Computed values

formula	symmetry	method	theoretical smallest valence-to-conduction band gap at the same k-point [eV]	experimental value
Ba2ZrSnO6	I4/m	revPBE0	6.750	BaZr0.5Sn0.5O3 (alloy, Pm-3m): band gap 4.2 eV (UV-vis diffuse reflectance at room temperature)